Computed values

| compound | symmetry | case | observed | theory | remark | result |
|---|---|---|---|---|---|---|
| Al₄As₃Sb | Pmm2 | - | - | LAK | - | me* 0.26 m0 |
| Ga₄Al₂N₃As₃ | P3m1 | - | - | r2SCAN | - | V/N 16.4 Å³ per atom |
| Ti | Fm-3m | - | - | RPBE | - | D(E) averaged from about 0.2 eV below to about 0.2 eV above EF 1.774 states/eV per atom; average Fermi velocity 3.239 10⁵ m/s |
| ZrGeSiO₆ | P2 | - | - | MACE-MPA-0 (machine-learned potential) | - | lowest optical-branch frequency at the BZ center (negative for an imaginary mode) -85.41 1/cm |
| wurtzite InN | - | P = 4.5 GPa | - | PBEsol | - | lowest optical-branch frequency at the BZ center (negative for an imaginary mode) 81.23 1/cm |
| CoTiO3 | R-3 | +3% biaxial strain in the (10-10) plane, other dimensions held | - | MACE-MPA-0 (machine-learned potential) | - | strain-induced change in total energy 23.00 meV per atom; average of the two in-plane principal stresses (tension taken as positive) 10.81 GPa |
| MgCd2Co3O6 | P3m1 | - | - | MACE-MPA-0 (machine-learned potential) | - | elastic stiffness coefficient c44 16.94 GPa; ν_VRH 0.400; polycrystalline longitudinal sound velocity 5.368 km s⁻¹; vt (polycrystal) 2.192 km s⁻¹; θD^el 309.0 K |
| Mg₂TeSe | P6̄m2 | - | - | revTPSS | doubtful | orientationally averaged effective hole mass (harmonic average) 0.355 m0 |
| HfSiC₂ | R3m | lattice parameters set to TiSiC₂ values | - | PBE | - | calculated VBM–CBM gap 1.17 eV |
| beta-Y2Si2O7 | C2/m | - | - | GW (G0W0@PBE) | - | calculated VBM–CBM gap 6.87 eV |
| MoTe₄Br | - | ultrathin sheet, uniaxial ΔL/L0 = -1% along the in-plane direction orthogonal to a shortest lattice vector | - | HSE06@PBE | - | calculated direct band gap 1.535 eV |
| SiGeO4 | P21 | -3% biaxial strain in the (001) plane | - | PBE | - | me* 0.55 m0 |
| calcite-type ScBO₃ | R3̄c | ε_biax = +3.6% in the (0001) plane, all other strains zero | - | LDA | - | strain-induced change in total energy 37.09 meV per atom; average of the two in-plane principal stresses (tension taken as positive) 15.81 GPa |
| Ag₂I₃ | R3̄c | P = 8 GPa | - | GFN1-xTB (tight binding) | - | V/N 27.1 Å³ per atom |
| LuGaO₃ | P6₃/mmc | ε_biax = +1% in the (0001) plane, all other strains zero | - | PBE | - | strain-induced change in total energy 2.599 meV per atom; average of the two in-plane principal stresses (tension taken as positive) 3.630 GPa |
| rutile NbO2 | P42/mnm | - | NbO2 (I41/a): volume = 11.59 Å³/atom (diffraction) | LDA | - | V/N 11.5 Å³ per atom |